compound & symmetry & case & theory & result & measured \\
\hline
ScIn2GaN4 & R-3m & - & PBEsol & G$_{Hill}$ 107.2 GPa; polycrystalline Young's modulus (Hill) 272.2 GPa; C$_{11}$ 356.3 GPa; C$_{12}$ 139.1 GPa; C$_{13}$ 99.07 GPa & - \\
AuCu3-type In$_{3}$Y & #221 & -1.5% biaxial strain in the (001) plane & PET-OMat-S (machine-learned potential) & cell volume per atom 25.0 Å3/atom & unstrained In3Y (Pm-3m): volume 24.33 Å³/atom (diffraction) \\